DFT results

| Compound | Symmetry | System | Method | Remark | Result | lab value |
|---|---|---|---|---|---|---|
| Nb7C3N4 | P-6m2 | phosphorus substitutional on nitrogen (PN) (site 2 of 2), doped with 8.33% phosphorus | DFT-r2SCAN | - | cell parameter a 3.018 Å; unit cell dimension c 20.20 Å; average distance from the dopant site to its 6 nearest neighbors 2.392 Å; lattice volume change on a per-atom basis 2.292 % | - |
| CaAg4Al6 | P-6m2 | cadmium substitutional on silver (CdAg) (9-fold site), sublattice concentration 1/12 | DFT-r2SCAN | - | cell parameter a 7.474 Å; unit cell dimension c 4.206 Å; average distance from the dopant site to its 9 nearest neighbors 2.743 Å; lattice volume change on a per-atom basis 1.042 % | - |
| chalcopyrite ZnGeP2 | I-42d | Cd substituting for Ge, 12.5% Cd | DFT-r2SCAN | - | cell parameter a 5.435 Å; unit cell dimension c 10.91 Å; average distance from the dopant site to its 4 nearest neighbors 2.515 Å; lattice volume change on a per-atom basis 1.279 % | - |
| Y4RuPt3 | P4/mmm | - | DFT-r2SCAN | - | cell parameter a 3.455 Å; unit cell dimension c 13.87 Å; D_calc 10.45 g/cm³; mean NN distance 2.986 Å; shortest interatomic distance d_min 2.954 Å | - |
| NaCl-type InSe | - | rhenium substitutional on indium (ReIn), sublattice concentration 1/16 | DFT-r2SCAN | - | cell parameter a 5.849 Å; average distance from the dopant site to its 6 nearest neighbors 2.537 Å; lattice volume change on a per-atom basis -0.809 % | - |
| Zr3NbN4 | R-3m | - | DFT-r2SCAN | - | cell parameter a 3.220 Å; unit cell dimension c 31.27 Å | - |
| La2Sn2O7 | Fd-3m | chromium substitutional on tin (CrSn), sublattice concentration 1/8 | DFT-HSE06 | - | cell parameter a 10.64 Å; average distance from the dopant site to its 6 nearest neighbors 1.958 Å; lattice volume change on a per-atom basis -1.529 % | - |
| BaMgSiS4 | P21/m | Al substituting for Mg, 1 in 4 | DFT-HSE06 | - | cell parameter a 6.113 Å; b lattice parameter 6.788 Å; unit cell dimension c 8.415 Å; average distance from the dopant site to its 5 nearest neighbors 2.630 Å; lattice volume change on a per-atom basis 0.211 % | - |
| La2Ni4AgSi3 | P-4m2 | - | DFT-r2SCAN | - | cell parameter a 4.168 Å; unit cell dimension c 9.621 Å | - |
| chalcopyrite CdSiSb2 | - | gallium substitutional on silicon (GaSi), sublattice concentration 1/8 | DFT-r2SCAN | - | cell parameter a 6.374 Å; unit cell dimension c 12.00 Å; average distance from the dopant site to its 4 nearest neighbors 2.643 Å; lattice volume change on a per-atom basis 0.342 % | - |
| Nb3Cr3C | Fd-3m | Mo substituting for Nb, 1 in 12 | DFT-r2SCAN | - | cell parameter a 11.47 Å; average distance from the dopant site to its 2 nearest neighbors 2.129 Å; lattice volume change on a per-atom basis -0.713 % | - |
| Lu4Ru7Ge6 | Im-3m | - | DFT-r2SCAN | - | cell parameter a 8.239 Å | a = 8.239 Å (diffraction) |
| NbCr | Pm-3m | - | DFT-r2SCAN | - | cell parameter a 3.086 Å | - |
| RuIrNi2Al4 | R-3m | copper substitutional on iridium (CuIr), sublattice concentration 1/4 | DFT-r2SCAN | - | cell parameter a 4.140 Å; unit cell dimension c 20.33 Å; average distance from the dopant site to its 8 nearest neighbors 2.524 Å; lattice volume change on a per-atom basis -0.442 % | - |
| MoPd2 | Cmcm | - | DFT-r2SCAN | - | cell parameter a 8.261 Å; b lattice parameter 4.831 Å; unit cell dimension c 4.461 Å; D_calc 11.52 g/cm³; mean NN distance 2.736 Å; shortest interatomic distance d_min 2.736 Å | - |
| Li3TaO4 | P2/c | magnesium substitutional on lithium (MgLi) (site 3 of 3), sublattice concentration 1/12 | DFT-PBEsol | - | cell parameter a 5.124 Å; b lattice parameter 6.004 Å; unit cell dimension c 5.128 Å; average distance from the dopant site to its 6 nearest neighbors 2.081 Å; lattice volume change on a per-atom basis 0.317 % | - |
| MgCd3Hg3S7 | P1 | Ga substituting for Hg (site 1 of 3), 1 in 6 | DFT-r2SCAN | - | cell parameter a 4.156 Å; b lattice parameter 9.261 Å; unit cell dimension c 10.08 Å; average distance from the dopant site to its 4 nearest neighbors 2.321 Å; lattice volume change on a per-atom basis -0.735 % | - |
| SnS2 | I4_1/amd | sodium substitutional on tin (NaSn), sublattice concentration 1/8 | DFT-r2SCAN | - | cell parameter a 7.375 Å; unit cell dimension c 10.95 Å; average distance from the dopant site to its 6 nearest neighbors 3.018 Å; lattice volume change on a per-atom basis 4.447 % | - |
| RhSn2 | I4/mcm | indium substitutional on tin (InSn), sublattice concentration 1/16 | DFT-r2SCAN | - | cell parameter a 6.446 Å; unit cell dimension c 5.684 Å; average distance from the dopant site to its 15 nearest neighbors 3.229 Å; lattice volume change on a per-atom basis -0.100 % | - |
| CsRbTe3 | Cmc2_1 | - | DFT-HSE06 | - | cell parameter a 8.729 Å; b lattice parameter 11.93 Å; unit cell dimension c 8.641 Å; D_calc 4.436 g/cm³; mean NN distance 3.182 Å; average distance d_avg from Rb to the 8 nearest atoms 3.880 Å | - |
| Na2TlNbO4 | I-42m | Ta substituting for Nb, 1 in 4 | DFT-r2SCAN | - | cell parameter a 5.880 Å; unit cell dimension c 7.610 Å; average distance from the dopant site to its 4 nearest neighbors 1.864 Å; lattice volume change on a per-atom basis 0.122 % | - |
| Nb9Te16Se2 | Cm | intermediate pair configuration | DFT-r2SCAN | - | cell parameter a 15.12 Å; b lattice parameter 11.02 Å; unit cell dimension c 9.562 Å; shortest Se–Se distance 3.765 Å | - |
| SrZnGa | P6_3/mmc | - | DFT-PBEsol | doubtful: the k-mesh, or the interpolation on it, may be too coarse | cell parameter a 4.543 Å; unit cell dimension c 7.950 Å | - |
| Ti2GaSi2 | C2/m | - | DFT-r2SCAN | - | cell parameter a 8.155 Å; unit cell dimension c 3.699 Å; D_calc 4.914 g/cm³; mean NN distance 2.475 Å; average distance d_avg from Ti to the 8 nearest atoms 2.696 Å | - |